| formula | symmetry | system | expt. | functional | remark | result |
|---|---|---|---|---|---|---|
| Ga2AlPAs2 | P3m1 | neutral Ga vacancy (site 1 of 4), 48-atom cell | - | PBEsol+SOC | - | maximum local spin moment 0.209 μ_B; largest magnitude of the atomic orbital moment μL 0.003 μ_B |
| TlNiO3 | Pnma | (100) surface, 8.0 Å film | - | hybrid DFT (HSE06) | - | maximum local spin moment 1.049 μ_B |
| Hf₄Se | - | (100) film, about 8 Å thick, with Ti for the outermost Hf | - | HSE12s | - | maximum local spin moment 1.424 μ_B |
| HfMnO₄ (010) | #13 | 10.3 Å film | - | hybrid DFT (HSE06) | not the ground state | maximum local spin moment 2.664 μ_B |
| CuZn2P2O8 | P-1 | (001) surface, 18.4 Å film | - | BEEF-vdW | - | maximum local spin moment 0.616 μ_B |
| TlFeF₆ | #148 | - | - | vdW-DF-cx | - | maximum local spin moment 4.126 μ_B |
| Gd₂Sn₂O₇ | #227 | - | ordered moment 6 μB (pyrochlore, for Gd, 0.1 K, powder neutron diffraction) | GAM | - | maximum local spin moment 6.752 μ_B |
| GdTlSe2 | R-3m | - | - | DFT (r2SCAN) | - | maximum local spin moment 7.021 μ_B |
| TiBr₂I | #40 | - | - | HSE06+D3(BJ) | - | maximum local spin moment 0.215 μ_B |
| GaSe | #187 | boron atom occupying a selenium lattice site (BSe) (site 1 of 2), 1 in 16 | - | r²SCAN+D3(BJ) | - | maximum local spin moment 0.066 μ_B |
| Gd₂Si₂O₇ | #14 | - | - | DFT (PBEsol) | - | maximum local spin moment 6.861 μ_B |
| MnSe2O5 | C2/c | (001) surface, 10.2 Å film | - | hybrid DFT (HSE06) | - | maximum local spin moment 4.449 μ_B |
| ScMnO3 | P21/c | - | ScMnO3 (hexagonal YMnO3 type, P63cm): ordered moment 4 μB (for Mn, approximate, neutron diffraction) | DFT (PBEsol) | not the ground state | maximum local spin moment 3.319 μ_B |
| Cd₄FeOTe₃Se | #1 | - | - | SCAN+rVV10 | - | maximum local spin moment 3.393 μ_B |
| TiVO₄ (100) | #51 | 7.6 Å film | - | HISS | doubtful: the result may have an error that comes from the set-up or the analysis | maximum local spin moment 1.303 μ_B |
| akimotoite (MgSiO₃) | #148 | tungsten atom occupying a magnesium lattice site (WMg), 1 in 14 | - | DFT (r2SCAN) | doubtful: two programs disagree under PBEsol | maximum local spin moment 1.096 μ_B |
| MoIr | - | (110) film, about 10 Å thick ({100} on the underlying cubic axes), with Co for the outermost Ir | - | vdW-DF-cx | doubtful | maximum local spin moment 0.616 μ_B |
| CdCo₂F₆ (101̄0) | #162 | 13.4 Å film | - | BLYP | - | maximum local spin moment 2.662 μ_B |
| ferberite (FeWO₄) | - | - | ordered moment 4.75 μB (for Fe, at 30 K, by neutron diffraction, on a powder) | hybrid DFT (HSE06) | - | maximum local spin moment 3.562 μ_B |
| VNbO₄ (110) | #12 | 3.7 Å film | - | r²SCAN+D3(BJ)-ATM | - | maximum local spin moment 1.596 μ_B |
| Sr₄RuGaO₈ | #65 | - | - | vdW-DF | not the ground state | maximum local spin moment 1.791 μ_B |
| HMnCl₃ | #2 | neutral vacancy on the chlorine sublattice (VCl) (site 2 of 3), 30-atom cell | - | rVV10 | not the ground state; doubtful: this method may have relaxed the cell to another structure than the given one | maximum local spin moment 4.395 μ_B |
| KMnF3 | P21/m | - | KMnF3 (Pnma): ordered moment 4.8 μB (for Mn, 10 K, neutron powder diffraction) | LDA+U | not the ground state | maximum local spin moment 4.648 μ_B |
| NpAl₃ | #221 | neutral vacancy on the aluminum sublattice (VAl), 32-atom cell | - | DFT (r2SCAN) | doubtful | maximum local spin moment 3.832 μ_B |
| clinopyroxene NaFeGe₂O₆ | - | - | ordered moment 2.55 μB (monoclinic pyroxene, for Fe, 1.6 K, incommensurate helical model, not yet saturated, neutron powder diffraction) | MS1 | not the ground state | maximum local spin moment 4.172 μ_B |
| Rb₂RuI₆ (111) | #225 | 6.4 Å film | - | hybrid DFT (HSE06) | - | maximum local spin moment 1.753 μ_B |
| Fe2MnSnN | P4/mmm | - | - | DFT-LDA | - | maximum local spin moment 0.000 μ_B |
| W₂MoVO₈ | - | (010) film, about 10 Å thick (on the ordered crystal's own axes) | - | hybrid DFT (HSE06) | doubtful | maximum local spin moment 2.103 μ_B |
| HoCoGe₂ (001) | #63 | 4.1 Å film | - | DFT (PBEsol) | - | maximum local spin moment 3.473 μ_B |
| CrOF₃ | #76 | neutral vacancy on the fluorine sublattice (VF) (site 2 of 3), 40-atom cell | - | hybrid DFT (HSE06) | doubtful: two programs disagree under PBEsol | maximum local spin moment 1.687 μ_B |
| NaMnSi₂O₆ (001) | #15 | 10.4 Å film | - | r²SCAN+rVV10 | - | maximum local spin moment 3.500 μ_B |
| zircon-type HoAsO₄ | - | - | - | PBEsol+SOC | - | maximum local spin moment 3.754 μ_B; largest magnitude of the atomic orbital moment μL 4.189 μ_B |